compound, symmetry, system, method, remark, result, experimental value
antiperovskite Mn3PdN, -, -, PBEsol, not the ground state; doubtful, Hill shear modulus 49.63 GPa; VRH-averaged elastic modulus E 131.8 GPa; C11 185.9 GPa; ν_VRH 0.328; vL (polycrystal) 4.843 km s⁻¹; polycrystalline transverse sound velocity 2.452 km s⁻¹, -
trigonal AuCuSn2, P-3m1, -, PET-OMAD-S (machine-learned potential), -, Hill shear modulus 28.16 GPa; VRH-averaged elastic modulus E 76.09 GPa; C11 111.0 GPa; C12 72.48 GPa; C13 62.57 GPa; C33 152.0 GPa, -
rock-salt GeSe, -, -, rev-vdW-DF2, -, Hill shear modulus 44.27 GPa; VRH-averaged elastic modulus E 106.4 GPa; C11 167.9 GPa; C12 5.31 GPa; C44 28.75 GPa; ν_VRH 0.202, -
tetragonal Cd2HgTe3, I-4m2, -, PET-OMat-S+D3(BJ) (machine-learned potential), -, Hill shear modulus 10.04 GPa; VRH-averaged elastic modulus E 27.67 GPa; C11 56.06 GPa; C12 23.61 GPa; C13 34.40 GPa; C33 44.46 GPa, -
monoclinic Ti2WCoSi4, Pm, -, MACE-MPA-0 (machine-learned potential), -, Hill shear modulus 63.26 GPa; VRH-averaged elastic modulus E 168.4 GPa, -
β-NiAl, -, -, SevenNet-l3i5 (machine-learned potential), -, Hill shear modulus 45.23 GPa; VRH-averaged elastic modulus E 124.2 GPa; C11 190.8 GPa; C12 148.7 GPa; C44 75.08 GPa; ν_VRH 0.373, "shear modulus 76 GPa, Young's modulus 190 GPa, C11 199 GPa, C12 143 GPa (B2, single crystal, 298 K), C44 113 GPa (β2 (CsCl type), single crystal, 298 K), Poisson's ratio 0.318 (ultrasonic pulse-echo)"
rock-salt TiC, -, -, MACE-MPA-0 (machine-learned potential), -, Hill shear modulus 204.0 GPa; VRH-averaged elastic modulus E 490.5 GPa; C11 604.6 GPa; C12 109.6 GPa; C44 179.2 GPa; ν_VRH 0.202, "shear modulus 187 GPa (single-crystal shear modulus on the glide plane), Young's modulus 451 GPa (fcc), C11 500 GPa (cubic, single crystal, 298 K), C12 113 GPa (cubic, single crystal, 298 K), C44 180.9 GPa (single crystal, 298 K), Poisson's ratio 0.19 (bulk value)"
rhombohedral Ga5P3As2, R3m, -, PET-OMat-S (machine-learned potential), -, Hill shear modulus 43.89 GPa; VRH-averaged elastic modulus E 108.4 GPa; C11 133.3 GPa; C12 39.66 GPa; C13 30.76 GPa; C33 145.5 GPa, -
half-Heusler ScNiSb, -, -, PBEsol+U, -, Hill shear modulus 70.16 GPa; VRH-averaged elastic modulus E 175.0 GPa; C11 218.0 GPa; C12 63.95 GPa; C44 65.92 GPa; ν_VRH 0.247, -
orthorhombic Y3Sc3FeSb2, Amm2, -, PET-OMat-S (machine-learned potential), -, Hill shear modulus 33.49 GPa; VRH-averaged elastic modulus E 85.14 GPa; ν_VRH 0.271; vL (polycrystal) 4.499 km s⁻¹; polycrystalline transverse sound velocity 2.521 km s⁻¹; ΘD (elastic) 287.4 K, -
monoclinic ScSb3Se2Te4, Pm, -, PET-OMat-S+D3(BJ) (machine-learned potential), -, Hill shear modulus 20.00 GPa; VRH-averaged elastic modulus E 50.73 GPa, -
orthorhombic Fe2Co3Ag3, Pmmm, -, MACE-MPA-0 (machine-learned potential), -, Hill shear modulus 54.20 GPa; VRH-averaged elastic modulus E 143.9 GPa, -
tetragonal Sr2WO4, I4/mmm, -, PET-OMat-S (machine-learned potential), -, Hill shear modulus 41.11 GPa; VRH-averaged elastic modulus E 110.4 GPa; C11 156.4 GPa; C12 103.7 GPa; C13 80.07 GPa; C33 214.9 GPa, -
Fe2Co3Ni3, P-4m2, -, EAM (force field), -, Hill shear modulus 60.31 GPa; VRH-averaged elastic modulus E 160.7 GPa; C11 193.2 GPa; C12 143.7 GPa; C13 143.1 GPa; C33 193.0 GPa, -
NbMoN2, Pmm2, -, MACE-MPA-0 (machine-learned potential), -, Hill shear modulus 154.4 GPa; VRH-averaged elastic modulus E 409.6 GPa; ν_VRH 0.326; vL (polycrystal) 8.343 km s⁻¹; polycrystalline transverse sound velocity 4.237 km s⁻¹; ΘD (elastic) 646.4 K, -
half-Heusler YPdSb, F-43m, -, r²SCAN, -, Hill shear modulus 47.60 GPa; VRH-averaged elastic modulus E 122.5 GPa; C11 154.5 GPa; C12 66.63 GPa; C44 50.22 GPa, -
rhombohedral Bi2Te3, R-3m, at 4.5 GPa, PBE+D3(BJ), -, Hill shear modulus 32.65 GPa; VRH-averaged elastic modulus E 83.72 GPa; C11 104.8 GPa; C12 29.90 GPa; C13 53.91 GPa, "Bi2Te3 (R-3m) at ambient pressure: shear modulus 18 GPa (polycrystal, 300 K, resonant ultrasound), Young's modulus 47 GPa (polycrystal, 300 K, resonant ultrasound), C11 68.47 GPa (single crystal, 300 K, sound velocity), C12 21.77 GPa (single crystal, 300 K), C13 27 GPa (280 K, ultrasound)"
monoclinic TaNb2SbO10, Pm, -, MACE-MPA-0 (machine-learned potential), -, Hill shear modulus 61.56 GPa; VRH-averaged elastic modulus E 163.8 GPa; ν_VRH 0.331; vL (polycrystal) 6.760 km s⁻¹; polycrystalline transverse sound velocity 3.401 km s⁻¹; ΘD (elastic) 466.1 K, -
rhombohedral MgGeN2, R3m, -, PBEsol, -, Hill shear modulus 69.88 GPa; VRH-averaged elastic modulus E 179.7 GPa; C11 261.3 GPa; C12 94.33 GPa; C13 60.00 GPa, -
Na2La2Si3O10, I4/mmm, -, SevenNet-l3i5+D3(BJ) (machine-learned potential), -, Hill shear modulus 68.59 GPa; VRH-averaged elastic modulus E 164.1 GPa; C11 164.0 GPa; C12 95.89 GPa; C13 33.69 GPa; C33 164.6 GPa, -
orthorhombic MnFe2Ni9, Cmmm, -, PET-OMat-S (machine-learned potential), -, Hill shear modulus 93.84 GPa; VRH-averaged elastic modulus E 238.3 GPa, -
simple cubic Ge, Pm-3m, -, MACE-MPA-0 (machine-learned potential), -, Hill shear modulus 27.48 GPa; VRH-averaged elastic modulus E 71.99 GPa; C11 150.3 GPa; C12 19.48 GPa; C44 13.99 GPa; ν_VRH 0.310, "Ge (Fd-3m): shear modulus 56.4 GPa (isotropic-solid value), Young's modulus 130 GPa; Ge (cubic, Fd-3m): Poisson's ratio 0.278"
cubic VNiSb, F-43m, -, SevenNet-l3i5 (machine-learned potential), -, Hill shear modulus 42.37 GPa; VRH-averaged elastic modulus E 114.2 GPa; C11 199.4 GPa; C12 86.83 GPa; C44 34.99 GPa; ν_VRH 0.347, -
rhombohedral In3AlO6, R3, -, SevenNet-l3i5 (machine-learned potential), -, Hill shear modulus 71.66 GPa; VRH-averaged elastic modulus E 187.7 GPa; C11 294.1 GPa; C12 143.7 GPa; C13 99.96 GPa; C33 227.6 GPa, -
Fe7Co3Pd3Ni, P4mm, -, MACE-MPA-0 (machine-learned potential), -, Hill shear modulus 64.41 GPa; VRH-averaged elastic modulus E 171.7 GPa; C11 244.7 GPa; C12 99.51 GPa; C13 162.7 GPa; C33 207.3 GPa, -
Ti2NbN3, P-3m1, -, PET-OMat-S (machine-learned potential), -, Hill shear modulus 130.9 GPa; VRH-averaged elastic modulus E 338.2 GPa; C11 433.3 GPa; C12 161.4 GPa; C13 211.4 GPa; C33 399.6 GPa, -
cubic Co3NiPt4, Im-3m, -, EAM (force field), -, Hill shear modulus 40.12 GPa; VRH-averaged elastic modulus E 113.7 GPa; C11 238.5 GPa; C12 220.7 GPa; C44 95.29 GPa; ν_VRH 0.416, -
Heusler ScPd2In, Fm-3m, -, PET-OMat-S (machine-learned potential), -, Hill shear modulus 31.97 GPa; VRH-averaged elastic modulus E 87.97 GPa; C11 136.5 GPa; C12 109.1 GPa; C44 55.69 GPa; ν_VRH 0.376, -
Hf3Nb2O10, I4/mmm, -, MACE-MPA-0 (machine-learned potential), -, Hill shear modulus 96.70 GPa; VRH-averaged elastic modulus E 259.1 GPa; C11 403.1 GPa; C12 292.5 GPa; C13 123.3 GPa; C33 542.1 GPa, -
orthorhombic YTaO4, Cmmm, -, SevenNet-0 (machine-learned potential), -, Hill shear modulus 62.83 GPa; VRH-averaged elastic modulus E 167.1 GPa; ν_VRH 0.330; vL (polycrystal) 6.060 km s⁻¹; polycrystalline transverse sound velocity 3.052 km s⁻¹; ΘD (elastic) 425.8 K, "YTaO4 (P2/c): Young's modulus 182 GPa (film, nanoindentation)"
Zn4SSe2Te, P3m1, -, PET-MAD-S 1.6 (machine-learned potential), -, Hill shear modulus 28.80 GPa; VRH-averaged elastic modulus E 74.36 GPa; C11 98.30 GPa; C12 42.06 GPa; C13 33.82 GPa; C33 118.6 GPa, -
Nb3AsP2, Imm2, -, PET-OMat-S (machine-learned potential), -, Hill shear modulus 97.32 GPa; VRH-averaged elastic modulus E 246.0 GPa, -